Computed values

LaYTi2O6 [P4/mmm, no. 123] | PET-OMat-S (machine-learned potential) | lowest zone-center optical phonon frequency (negative if imaginary) -200.6 cm^-1
body-centered tetragonal indium | PBE+rVV10L | average DOS within approximately ±0.2 eV of the Fermi level 0.439 states/eV per atom | average vF 15.35 10⁵ m/s
HfSnO4 [Cmmm, no. 65], under biaxial strain of +1% in the (001) plane | GGA-PBEsol | lattice constant a 6.853 Å | unit cell dimension b 6.903 Å | unit-cell parameter c 3.179 Å | density 7.976 g cm⁻³ | average nearest-neighbor distance 2.079 Å | minimum first-shell distance around Hf 2.079 Å
PdAu3In [P3m1, no. 156] | GGA-PBE | ΔHf -0.09 eV atom⁻¹
TaNbSi2 [R-3m, no. 166] | PET-OMAD-S (machine-learned potential) | c44 101.7 GPa | ν (Hill average) 0.354 | polycrystalline longitudinal elastic wave velocity vl 5.270 km/s | polycrystalline transverse sound velocity 2.505 km/s | elastic Debye temperature θD 329.0 K
nitinol [P4/nmm, no. 129], under biaxial strain of +1% in the (001) plane | GGA-PBEsol | lattice constant a 3.092 Å | unit-cell parameter c 5.556 Å | density 6.662 g cm⁻³ | average nearest-neighbor distance 2.481 Å | minimum first-shell distance around Ti 2.481 Å | longest center-to-vertex distance in the Ti coordination polyhedron 3.092 Å [measured: unstrained TiNi (phase not stated): density 6.45 g/cm³ (near-equiatomic alloy)]
IrAs [P6_3/mmc, no. 194] | r2SCAN meta-GGA | V/N 16.6 A^3/atom
Na2ZnBr4 [Pnma, no. 62] | PET-OMat-S (machine-learned potential) | V/N 31.4 A^3/atom [measured: volume 29.81 Å³/atom (diffraction)]
CuZnPb2O6 [R3, no. 146] | PW91 (remark: doubtful: it includes the strain energy of another functional's geometry) | ΔHf -0.86 eV atom⁻¹
Ba2CaOsO6 [Fm-3m], +2.25% biaxial strain in the (111) plane | PET-OMat-S (machine-learned potential) | energy relative to the unstrained structure 8.276 meV/atom | average in-plane stress (σxx + σyy)/2 (tensile > 0) 3.783 GPa
Sc3GaN4 [C2/c, no. 15] | GGA-PBEsol | density 5.028 g cm⁻³ | average nearest-neighbor distance 2.191 Å | lattice constant a 6.252 Å | unit cell dimension b 12.51 Å | unit-cell parameter c 5.384 Å | interaxial angle β in the conventional cell 125.1 deg
MgZnO2 [P3m1] | r2SCAN meta-GGA | ΔHf -2.25 eV atom⁻¹
Zn4Te3S [P-43m, no. 215] | GGA-PBEsol | hole conductivity effective mass (directional harmonic mean) 0.201 m_e
rock salt zirconium nitride [Fm-3m, no. 225] | r2SCAN meta-GGA | V/N 12.1 A^3/atom [measured: volume 11.99 Å³/atom (diffraction)]
Ga2CS [R3m, no. 160] | GGA-PBE | computed minimum direct band gap 1.008 eV
RbPbI2Br [P4/mmm, no. 123] | r2SCAN meta-GGA (remark: doubtful: it includes the strain energy of another functional's geometry) | ΔHf -1.32 eV atom⁻¹